Formula	Space group	Method	Volume [Å3/atom]	measured
Sc4Al3N7	R-3m	r²SCAN	10.0	-
trigonal Ba2SrGa2	No. 164	MACE-MPA-0 (machine-learned potential)	38.6	-
tetragonal HgCd2S2Se	No. 119	PBEsol	26.2	-
cubic TiRuRhMg	No. 216	PBEsol	14.3	-
monoclinic MgPb2HgTe4	No. 10	r²SCAN	31.1	-
Au2CdSiTe4	I-42m	PBE0	30.7	-
cubic RuPdGaAl	No. 216	LDA	13.3	-
orthorhombic LaLuS3	No. 62	MACE-MPA-0 (machine-learned potential)	24.2	-
K2B2ZrO6	R-3m	MACE-MPA-0 (machine-learned potential)	13.7	volume = 12.83 Å³/atom (diffraction)
tetragonal HfTaInAl	No. 99	r²SCAN	18.9	-
Mg3ZnO4	Pm	r²SCAN	11.8	-
tetragonal YB2C2	No. 140	OFR2	10.2	-
tetragonal SrZn3Al4	No. 123	HSEsol	19.1	-
monoclinic YLuTi2N2O4	No. 5	r2SCAN+D3(BJ)-ATM	11.3	-
orthorhombic InWO4	No. 65	r²SCAN	12.1	-
hexagonal La2Ni3Ge	No. 187	SevenNet-l3i5 (machine-learned potential)	20.1	-